First-principles data

As measured, HgTe (zinc blende, F-43m) has a highest zone-centre phonon of 116 cm⁻¹ (film, 1.5 K, resonant Raman scattering). According to GGA-PBEsol, wurtzite HgTe in P63mc (remark: without LO-TO splitting) has a highest zone-center phonon of 136 cm⁻¹.
At the GGA-PBEsol level, FeGaO₄ in I4₁md, No. 109 (-1.6% biaxial strain in the (001) plane) shows a density of states within about 0.4 eV of the Fermi level of 0.343 states/eV per atom, a largest spin moment on one atom of 1.982 μB, an energy relative to the unstrained cell of 5.536 meV/atom and a mean in-plane stress, positive in tension of -6.026 GPa.
At the r²SCAN level, Ni3Cu2Ga in Cmmm shows a volume of 11.2 Å³ per atom.
In experiments on Ti3Ag (P4/mmm), the volume is 17.31 Å³/atom (diffraction). According to EAM (force field), Ti₃Ag in Pm3̄m, No. 221 has a volume of 18.0 Å³ per atom.
According to r²SCAN, Fe₅Co₆Pb in Immm, No. 71 has a density of states within about 0.4 eV of the Fermi level of 0.367 states/eV per atom, a spin polarisation near the Fermi level of -25.34 % and a largest spin moment on one atom of 3.179 μB.
At the GGA-PBEsol level, MnFePtNi in Pmmm, No. 47 (+1.5% biaxial strain in the (001) plane, other dimensions held) shows a mean distance to the nearest neighbour of 2.607 Å, a shortest distance from Pt to its first shell of neighbours of 2.607 Å and a longest distance from Pt to its first shell of neighbours of 2.620 Å.
At the rSCAN level, Hf4AlC2Se in P-6m2 (+1.5% biaxial strain in the (0001) plane) shows a density of states within about 0.2 eV of the Fermi level of 0.185 states/eV per atom.
According to r²SCAN, In₂Al₆As₇Bi in P3m1, No. 156 has a density of states within about 0.4 eV of the Fermi level of 0.136 states/eV per atom.
According to GGA-PBEsol, Ca2Fe2Pb2C in C2/m has a density of states within about 0.2 eV of the Fermi level of 0.554 states/eV per atom.
At the DFT-LDA level, NbWB2 in Amm2 (remark: doubtful) shows a mean Fermi velocity of 5.871 10⁵ m/s.
At the r²SCAN level, Tl₂RbAsF₆ in Fm3̄m, No. 225 (on the lattice of Cs2RbAsF6) shows an onset of strong absorption (10 per μm) of 5.577 eV, a reflectance at 589 nm of 7.968 %, a refractive index at 589 nm of 1.787, an extinction coefficient at 589 nm of 0.000, a refractive index at 193 nm of 1.777 and an extinction coefficient at 193 nm of 1.125.
At the r²SCAN+SOC level, indium monoiodide in Fm3̄m, No. 225 shows a computed smallest direct gap of 1.388 eV.
According to r²SCAN, Sc₅InGaN₇ in R3m, No. 160 has a lattice constant a of 3.184 Å, a lattice constant c of 54.28 Å, a density of 5.303 g/cm³ and a mean distance to the nearest neighbour of 2.236 Å.
According to GGA-PBEsol, Mg₄Ge₃Se₅Te₂ in R3m, No. 160 has a volume of 22.4 Å³ per atom.
At the r²SCAN level, CdHg₂Zn₂Se₅ in R3m, No. 160 shows a density of 6.492 g/cm³, a mean distance to the nearest neighbour of 2.551 Å, a lattice constant a of 4.198 Å, a lattice constant c of 52.25 Å and a mean distance from the Se site to its 4 nearest neighbours of 2.588 Å.
As measured, PtGe (orthorhombic MnP-type, Pnma) has a Debye temperature of 274 K (ceramic, calorimetric, low-temperature specific heat fit below 6 K). At the r²SCAN level, platinum monogermanide in P6₃/mmc, No. 194 shows an elastic Debye temperature of 258.6 K.
Experimentally, FeCo2Ga (Fm-3m) has a band gap of 0 eV (metallic, no gap). According to SCAN, L21 FeCo₂Ga has a computed band gap of 0.00 eV.
At the DFT-LDA level, Pb₃ZnSTe₃ in R3m, No. 160 shows an electron effective mass of 0.46 electron masses.
At the GGA-PBEsol level, GaSc₂N₃ in Imm2, No. 44 shows a computed band gap of 2.67 eV.
According to SCAN+rVV10, NaBe₄Bi₃ in R3̄m, No. 166 has a volume of 21.4 Å³ per atom.
At the PET-MAD-S 1.6 (machine-learned potential) level, KLaCl₄ in P4/mmm, No. 123 shows a volume of 29.2 Å³ per atom.
According to WC, La₅As₄Bi in I4/mmm, No. 139 (-3% uniaxial strain along [110], other dimensions held) has a density of states within about 0.2 eV of the Fermi level of 0.104 states/eV per atom.
At the HSE level, NaMnAsO₄ in I4̄, No. 82 (spins up-up-down) shows a magnetic moment of 0.24 μB per atom.
At the GGA-PBEsol level, Ca₃TaTi₂O₉ in P3̄m1, No. 164 shows a formation energy of -3.13 eV per atom.
At the SCAN level, TaNbCo₃Al₃ in P4mm, No. 99 (+1% biaxial strain in the (001) plane) (remark: doubtful: the average over energy may be far from the value at the Fermi level itself, and can even change the other way) shows a density of states within about 0.2 eV of the Fermi level of 0.814 states/eV per atom.
According to WC, Ge₄SiC in P3m1, No. 156 (at 10 GPa) has a density of states within about 0.2 eV of the Fermi level of 0.172 states/eV per atom.
At the r²SCAN+rVV10 level, Pb₂H₇NS in Cc, No. 9 shows a volume of 14.5 Å³ per atom.
According to r²SCAN+D3(BJ), C₆Cl₂N₄S₂ in P2₁/c, No. 14 (at 6 GPa) has a hole mass (harmonic mean over directions) of 2.297 m_e.
At the MS-PBEl level, LaTiO3 in P63/mmc (remark: doubtful: it includes the strain energy of another functional's geometry) shows a formation energy of -3.05 eV per atom.
According to rSCAN, LaAuAl in P-6m2 has a formation energy of -0.79 eV per atom.
According to r²SCAN, kesterite copper zinc tin selenide (+2.25% biaxial strain in the (110) plane) has an energy relative to the unstrained cell of 8.102 meV/atom and a mean in-plane stress, positive in tension of 2.413 GPa.
According to GGA-PBEsol, SrMg₂Au₂Si₂ in R3̄m, No. 166 has a formation energy of -0.53 eV per atom.